crystal  symmetry  lab value  method  result
T2-MgAl2C2  P-3m1  -  HSE06  magnetic moment 0.00 μB per atom
NbKO3  Pm-3m  electronic permittivity 4.69  B3LYP  electronic contribution to the dielectric constant 5.30; lowest zone-centre optical mode frequency -258 cm-1; maximum zone-center phonon frequency with LO-TO splitting 783 cm-1